Computed values

In$_{2}$SeS (P3m1), nanosheet, 3 layers; PBE+D3(BJ); mean NN distance 2.593 Å; out-of-plane distance between the outermost atoms 21.59 Å; average layer spacing d$_{avg}$ 8.162 Å
TaVO5 (P1); PET-OMAD-S (machine-learned potential); volume per atom 12.9 Å3/atom; vs measured: TaVO5 (Pnma): volume = 16.19 Å³/atom (diffraction)
nickel subsulfide (R32), under -3% of biaxial strain in the (0001) plane; PBE; electronic DOS in a window of about ±0.4 eV centered on the Fermi energy 0.494 states/eV per atom
Cd$_{3}$ZnS$_{2}$Se$_{2}$ (Cm), (010)-oriented surface, 8.3 Å film; LDA; ionization energy 6.10 eV
Sc$_{2}$InN$_{3}$ (Immm), zirconium replacing scandium, 25% Zr; PBEsol; computed largest energy gap near the Fermi level 0.962 eV; computed gap between the highest occupied and lowest unoccupied levels 0.000 eV
Cd$_{2}$Zn$_{2}$S$_{3}$Se (Pmm2), neutral vacant cadmium site (next to 2 S and 2 Se), 32-atom cell, from the pure elements; PBE; E$_{form}$ 3.32 eV
MoAl$_{12}$ (Im-3); PBE; electronic DOS in a window of about ±0.4 eV centered on the Fermi energy 0.319 states/eV per atom
β-silicon nitride, neutral interstitial oxygen atom, 28-atom cell, N-rich; r2SCAN (remark: doubtful: it includes the strain energy of another functional's geometry); E$_{form}$ 1.68 eV
TiO2 (P6222); r2SCAN; ΔH$_{f}$ -3.19 eV per atom; vs measured: TiO2 (phase not stated): formation enthalpy = -218 kcal/mol (291 K, crystalline)
HfTi$_{2}$Se$_{6}$, nanosheet; PBEsol; E$_{vac}$ − E$_{F}$ 5.35 eV
Li3Ga2 (R-3m), neutral Ga vacancy, 35-atom cell; SCAN; electronic DOS in a window of about ±0.4 eV centered on the Fermi energy 0.241 states/eV per atom
LaSO (Cmce), (110)-oriented surface, 8.0 Å film; HSE06@PBE; computed bandgap energy 3.02 eV; vs measured: bulk LaSO (Cmce): band gap = 2.56 eV (powder, diffuse reflectance)
TiTaGe$_{2}$Si$_{2}$ (C2); PBEsol; volume per atom 14.8 Å3/atom
CsCl-type rubidium chloride, (110)-oriented surface, 16.5 Å film; HSE06@PBE; computed E$_{g}$^dir 5.575 eV; vs measured: bulk RbCl (rocksalt, Fm-3m): band gap = 8.2 eV (80 K, direct, Γ15(3/2)-Γ1 interband threshold, optical absorption)
SnGeO$_{4}$, (001) slab, about 8 Å thick ({101} on the underlying tetragonal axes); WC; electron affinity (EA) 6.40 eV
Cu (Fm-3m), (111) surface, 16.8 Å film; r2SCAN; electronic DOS in a window of about ±0.2 eV centered on the Fermi energy 0.306 states/eV per atom